AgP15 (P-1), at 300 K
functional: r2SCAN+rVV10
lattice contribution to the thermal conductivity: 2.9 W/m·K
isotopically pure κph: 2.9 W/m·K
κ_lat (grain size 100 nm): 2.2 W/m·K
phononic thermal diffusivity: 1.7 mm²/s
CV/V: 1.72 MJ/(m³ K)
anharmonic phonon linewidth as a percentage of phonon frequency (weighted by heat capacity): 1.6

MgGaAlTeSe3 (P1), at 300 K
functional: r2SCAN+rVV10
lattice thermal conductivity (κl) along [100]: 5.7 W/m·K
κ_lat (b axis): 5.9 W/m·K
lattice thermal conductivity κl in the c direction: 7.6 W/m·K

4H-zinc sulfide, evaluated at temperature T = 300 K
functional: r2SCAN
lattice contribution to the thermal conductivity: 31 W/m·K
isotopically pure κph: 34 W/m·K
κ_lat (grain size 100 nm): 9.4 W/m·K
phononic thermal diffusivity: 16 mm²/s
CV/V: 1.91 MJ/(m³ K)
anharmonic phonon linewidth as a percentage of phonon frequency (weighted by heat capacity): 1.8
experiment: ZnS (phase not stated): thermal conductivity 0.27 W/(cm K) (300 K, pulse method)

Cu2HfTeSeS (C2/m), evaluated at temperature T = 300 K
functional: r2SCAN
lattice thermal conductivity (κl) along [100]: 2.2 W/m·K
κ_lat (b axis): 4.5 W/m·K
lattice thermal conductivity κl in the c direction: 1.3 W/m·K

CrF4 (C2/c), at 300 K
functional: r2SCAN+U+rVV10
lattice contribution to the thermal conductivity: 2.2 W/m·K
isotopically pure κph: 2.2 W/m·K
κ_lat (grain size 100 nm): 2.0 W/m·K
phononic thermal diffusivity: 0.79 mm²/s
CV/V: 2.77 MJ/(m³ K)
anharmonic phonon linewidth as a percentage of phonon frequency (weighted by heat capacity): 2.8

AlSiP (R3m), evaluated at temperature T = 300 K
functional: r2SCAN
lattice contribution to the thermal conductivity: 83 W/m·K
isotopically pure κph: 84 W/m·K
κ_lat (grain size 100 nm): 29 W/m·K
phononic thermal diffusivity: 51 mm²/s
CV/V: 1.64 MJ/(m³ K)
anharmonic phonon linewidth as a percentage of phonon frequency (weighted by heat capacity): 0.30

lithium pyrophosphate (P-1), evaluated at temperature T = 600 K
functional: r2SCAN
lattice contribution to the thermal conductivity: 2.9 W/m·K
isotopically pure κph: 2.9 W/m·K
κ_lat (grain size 100 nm): 2.4 W/m·K
phononic thermal diffusivity: 0.89 mm²/s
CV/V: 3.28 MJ/(m³ K)
anharmonic phonon linewidth as a percentage of phonon frequency (weighted by heat capacity): 6.4

Mn2PdO6 (C2/m), evaluated at temperature T = 300 K
functional: r2SCAN+U+rVV10
lattice contribution to the thermal conductivity: 100 W/m·K
isotopically pure κph: 110 W/m·K
κ_lat (grain size 100 nm): 45 W/m·K
phononic thermal diffusivity: 39 mm²/s
CV/V: 2.66 MJ/(m³ K)
anharmonic phonon linewidth as a percentage of phonon frequency (weighted by heat capacity): 0.29

Cu2HgGeSe2S2 (C2), at 300 K
functional: r2SCAN
lattice thermal conductivity (κl) along [100]: 1.4 W/m·K
κ_lat (b axis): 1.4 W/m·K
lattice thermal conductivity κl in the c direction: 1.6 W/m·K

monoclinic aluminum niobate, evaluated at temperature T = 600 K
functional: r2SCAN
lattice thermal conductivity (κl) along [100]: 4.9 W/m·K
κ_lat (b axis): 6.8 W/m·K
lattice thermal conductivity κl in the c direction: 5.5 W/m·K

BaLaCuSe3 (Pnma), evaluated at temperature T = 300 K
functional: r2SCAN+rVV10
lattice contribution to the thermal conductivity: 1.5 W/m·K
isotopically pure κph: 1.5 W/m·K
κ_lat (grain size 100 nm): 1.2 W/m·K
phononic thermal diffusivity: 1.0 mm²/s
CV/V: 1.46 MJ/(m³ K)
anharmonic phonon linewidth as a percentage of phonon frequency (weighted by heat capacity): 3.7

SrMgVF6 (P-31c), evaluated at temperature T = 600 K
functional: r2SCAN+U
lattice contribution to the thermal conductivity: 2.1 W/m·K
isotopically pure κph: 2.1 W/m·K
κ_lat (grain size 100 nm): 1.9 W/m·K
phononic thermal diffusivity: 0.77 mm²/s
CV/V: 2.79 MJ/(m³ K)
anharmonic phonon linewidth as a percentage of phonon frequency (weighted by heat capacity): 5.8

RbBe2(BO3)F2 (R32), at 300 K
functional: r2SCAN
lattice contribution to the thermal conductivity: 3.5 W/m·K
isotopically pure κph: 3.5 W/m·K
κ_lat (grain size 100 nm): 3.2 W/m·K
phononic thermal diffusivity: 1.7 mm²/s
CV/V: 2.07 MJ/(m³ K)
anharmonic phonon linewidth as a percentage of phonon frequency (weighted by heat capacity): 4.1

Sr3BCNCl2 (Pnma), evaluated at temperature T = 600 K
functional: r2SCAN
lattice thermal conductivity (κl) along [100]: 0.51 W/m·K
κ_lat (b axis): 1.4 W/m·K
lattice thermal conductivity κl in the c direction: 0.77 W/m·K

MgFeCrO4 (P4122), at 600 K
functional: r2SCAN+U
lattice contribution to the thermal conductivity: 12 W/m·K
isotopically pure κph: 12 W/m·K
κ_lat (grain size 100 nm): 6.6 W/m·K
phononic thermal diffusivity: 3.3 mm²/s
CV/V: 3.60 MJ/(m³ K)
anharmonic phonon linewidth as a percentage of phonon frequency (weighted by heat capacity): 2.3

Ba2SnOF6 (Cc), evaluated at temperature T = 300 K
functional: r2SCAN
lattice thermal conductivity (κl) along [100]: 1.2 W/m·K
κ_lat (b axis): 1.1 W/m·K
lattice thermal conductivity κl in the c direction: 1.6 W/m·K

CoTi2O2(PO4)2 (P2_1/c), evaluated at temperature T = 600 K
functional: r2SCAN+U
lattice contribution to the thermal conductivity: 2.8 W/m·K
isotopically pure κph: 2.8 W/m·K
κ_lat (grain size 100 nm): 2.5 W/m·K
phononic thermal diffusivity: 0.89 mm²/s
CV/V: 3.12 MJ/(m³ K)
anharmonic phonon linewidth as a percentage of phonon frequency (weighted by heat capacity): 3.9

melilite-type Y2Be2SiO7, evaluated at temperature T = 600 K
functional: r2SCAN
lattice thermal conductivity (κl) along [100]: 4.2 W/m·K
κ_lat (b axis): 4.2 W/m·K
lattice thermal conductivity κl in the c direction: 3.8 W/m·K

YRhTeO6 (P-31c), evaluated at temperature T = 300 K
functional: r2SCAN
lattice contribution to the thermal conductivity: 14 W/m·K
isotopically pure κph: 14 W/m·K
κ_lat (grain size 100 nm): 8.0 W/m·K
phononic thermal diffusivity: 5.6 mm²/s
CV/V: 2.43 MJ/(m³ K)
anharmonic phonon linewidth as a percentage of phonon frequency (weighted by heat capacity): 0.70

pyrite-type RuS2 (Pa-3), at 300 K
functional: r2SCAN
lattice contribution to the thermal conductivity: 29 W/m·K
isotopically pure κph: 32 W/m·K
κ_lat (grain size 100 nm): 15 W/m·K
phononic thermal diffusivity: 13 mm²/s
CV/V: 2.31 MJ/(m³ K)
anharmonic phonon linewidth as a percentage of phonon frequency (weighted by heat capacity): 0.34
experiment: thermal conductivity 20 W/(m K) (polycrystal, 300 K)

CaMn(SeO4)2 (I-4m2), at 300 K
functional: r2SCAN+U
lattice contribution to the thermal conductivity: 1.6 W/m·K
isotopically pure κph: 1.6 W/m·K
κ_lat (grain size 100 nm): 1.5 W/m·K
phononic thermal diffusivity: 0.69 mm²/s
CV/V: 2.37 MJ/(m³ K)
anharmonic phonon linewidth as a percentage of phonon frequency (weighted by heat capacity): 5.7

BaTiN2 (P4/nmm), evaluated at temperature T = 600 K
functional: r2SCAN
lattice thermal conductivity (κl) along [100]: 5.3 W/m·K
κ_lat (b axis): 5.3 W/m·K
lattice thermal conductivity κl in the c direction: 3.5 W/m·K

silver lanthanum molybdate (I-4), evaluated at temperature T = 300 K
functional: r2SCAN
lattice contribution to the thermal conductivity: 1.7 W/m·K
isotopically pure κph: 1.7 W/m·K
κ_lat (grain size 100 nm): 1.5 W/m·K
phononic thermal diffusivity: 0.73 mm²/s
CV/V: 2.30 MJ/(m³ K)
anharmonic phonon linewidth as a percentage of phonon frequency (weighted by heat capacity): 3.4

spinel cobalt manganite, evaluated at temperature T = 300 K
functional: r2SCAN+U
lattice contribution to the thermal conductivity: 20 W/m·K
isotopically pure κph: 20 W/m·K
κ_lat (grain size 100 nm): 9.9 W/m·K
phononic thermal diffusivity: 6.8 mm²/s
CV/V: 2.91 MJ/(m³ K)
anharmonic phonon linewidth as a percentage of phonon frequency (weighted by heat capacity): 1.3